Q: What does mBEEF give for Al3B4Sb5As2 (Imm2, No. 44)?
A: The volume is 21 Å³/atom.

Task: estimate the GGA-PBEsol result for Zr2TeSe (P-1, No. 2).
Answer: computed band gap 0.0 eV

Q: What does MACE-MPA-0+D3(BJ) (machine-learned potential) give for Bi3SbSeTe5 (Pm)?
A: The volume is 32 Å³/atom.

Task: estimate the PET-OMat-S (machine-learned potential) result for Ir2Co3PtAl2 (Pmmm, No. 47) (+1% biaxial strain in the (001) plane).
Answer: energy relative to the unstrained cell 1.699 meV/atom and mean in-plane stress, positive in tension 1.992 GPa

Q: What does HSE06+D3 give for H8TiN2F6 (P-3m1)?
A: The volume is 8 Å³/atom.
As measured, H8TiN2F6 (P-3m1) has a volume of 8.39 Å³/atom (diffraction).

Task: estimate the HSE06 result for Pb4SSe2Te (C2/m, No. 12).
Answer: computed smallest direct gap 0.811 eV

Q: What does r2SCAN+D3(BJ)-ATM give for Ti2W10Al3Cu (Fmm2, No. 42) (+4.5% biaxial strain in the (001) plane)?
A: The density of states within about 0.4 eV of the Fermi level is 0.733 states/eV per atom, the energy relative to the unstrained cell is 88.84 meV/atom and the mean in-plane stress, positive in tension is 19.29 GPa.

Task: estimate the r²SCAN result for CuHg2AlSe4 (Cm, No. 8).
Answer: formation energy -0.4 eV/atom

Task: estimate the PET-OMat-S (machine-learned potential) result for Ca2NCl (R-3m, No. 166).
Answer: volume 19 Å³/atom

Q: What does r²SCAN give for Sn3Hf3C4Ge2 (P3m1, No. 156) (at 1 GPa)?
A: The volume is 19 Å³/atom.

Q: What does MACE-MPA-0 (machine-learned potential) give for In2Sb7 (P-31m, No. 162)?
A: The formation energy is 0.2 eV/atom.

Task: estimate the r²SCAN result for KRbU2O6 (Fm-3m).
Answer: volume 16 Å³/atom

Task: estimate the GGA-PBEsol result for Sc2VAsO8 (Amm2) (+2.25% biaxial strain in the (001) plane, other dimensions held).
Answer: median energy of the optical transitions 6.802 eV and mean in-plane stress, positive in tension 4.882 GPa

Q: What does AM05+SOC give for Cs2KGaF6 (Fm-3m)?
A: The computed smallest direct gap is 6.425 eV.

Task: estimate the HSE06 result for alpha-Ti3AlC2 (+4.5% shear strain between [1-100] and [0001]).
Answer: density of states within about 0.4 eV of the Fermi level 0.226 states/eV per atom, energy relative to the unstrained cell 10.85 meV/atom and shear stress 6.047 GPa

Q: What does GGA-PBEsol give for Sc4SnSe3 (Cmmm) (-2.25% biaxial strain in the (010) plane, other dimensions held)?
A: The computed band gap is 0.0 eV.